{"formula": "AlSe", "case": "2D sheet", "xc": "HSE06@PBE", "theoretical band gap [eV]": 2.32}
{"formula": "Zn8S5Se3", "sg": "P3m1", "case": "-1% isotropic strain within the (0001) plane", "xc": "HSE06@PBE", "theoretical band gap [eV]": 2.50}
{"formula": "Sr2SnPbO6", "sg": "Fm-3m", "xc": "PBE0", "theoretical band gap [eV]": 2.05}
{"formula": "Rb2TiF6", "sg": "P-3m1", "xc": "GW (G₀W₀@PBE)", "theoretical band gap [eV]": 8.83}
{"formula": "Al8Se5S3", "sg": "Cm", "xc": "HSE06@PBE", "theoretical band gap [eV]": 1.95}
{"formula": "monoclinic CsHSO4", "case": "-2.4% [100] uniaxial strain", "xc": "DFT-PBEsol", "theoretical band gap [eV]": 5.71}
{"formula": "TaNb3N4", "sg": "Pmm2", "case": "+3% uniaxial strain along [010]", "xc": "DFT (LDA)", "theoretical band gap [eV]": 0.32}
{"formula": "vacancy-ordered double perovskite SnCs2Cl6", "sg": "Fm-3m", "xc": "HSE06@PBE", "theoretical band gap [eV]": 4.03, "measured": "optical gap = 4.39 eV (powder, UV-vis absorption edge)"}